Computed values

Crystal	Space group	System	Theory	Remark	E_form [eV/atom]	observed
Dy2Pt5Si2	P4/mmm	-	r²SCAN	-	-1.13	-
YSc3In2N6	Amm2	-	PET-OMAD-S (machine-learned potential)	-	-1.24	-
Cs2TlGaCl6	P4/mmm	-	PET-OMAD-S (machine-learned potential)	-	-1.39	-
CuAlSTe	I2_12_12_1	-	GGA-PBEsol	-	-0.50	-
Al3GaN3P	P1	-	PET-MAD-S 1.6 (machine-learned potential)	-	-1.00	-
Mg3Hg2Zn3S8	P3m1	-	GGA-PBEsol	-	-0.85	-
AsS	P6_3mc	-	mBEEF	doubtful: it includes the strain energy of another functional's geometry	0.50	As4S4 (α, monoclinic, P21/c): formation enthalpy -146 kJ/mol (298.15 K)
W2Ir3Pt3	P-6m2	-	r²SCAN	doubtful: it includes the strain energy of another functional's geometry	-0.20	-
ZrHfSnTe6	P3m1	-	DFT-LDA	-	-0.59	-
ordered Rb2Zn0.5Cd0.5Ge0.5Sn0.5	Cm	Cm order with 67% unlike pairs	PET-OMat-S (machine-learned potential)	-	-0.15	-
ZnAg2Mn2O6	R-3	-	GGA-PBEsol	-	-1.20	-
C2H4N2S2	P2_1/c	-	r²SCAN+D3(BJ)	-	0.00	-
CrMnO2F2	Cmmm	-	r²SCAN	doubtful: it includes the strain energy of another functional's geometry	-2.52	-
ordered AgInS0.5Te1.5	C2	-	r²SCAN+D3(BJ)	doubtful: it includes the strain energy of another functional's geometry	-0.39	-
CaCo2P2	I4/mmm	-	optPBE-vdW	-	-0.85	-
ZrAgZn6	P4/mmm	-	HSE	doubtful: it includes the strain energy of another functional's geometry	-0.15	-
NaCl-type GaP	-	-	RPA@r²SCAN	-	-0.04	GaP (F-43m): formation enthalpy -103 kJ/mol, or -0.535 eV per atom (from red phosphorus, at 298 K, by solution calorimetry in liquid tin)
ordered RbAu3Sn0.5Si0.5	R3m	-	r²SCAN	-	-0.29	-
TaTcIrGa	P42/mmc	-	mBEEF	doubtful: it includes the strain energy of another functional's geometry	-0.54	-
BaPdIrSi2	I-4m2	-	DFT-LDA	doubtful: it includes the strain energy of another functional's geometry	-0.70	-
GePbC2	P3m1	-	PET-OMat-S (machine-learned potential)	-	1.03	-
Pt4Rh	I4/m	-	optPBE-vdW	-	-0.01	-
BeCd5Se6	P3m1	-	MS0	doubtful: it includes the strain energy of another functional's geometry	-0.59	-
PtNi2Ge4	R-3m	-	PET-OMat-S (machine-learned potential)	-	-0.30	-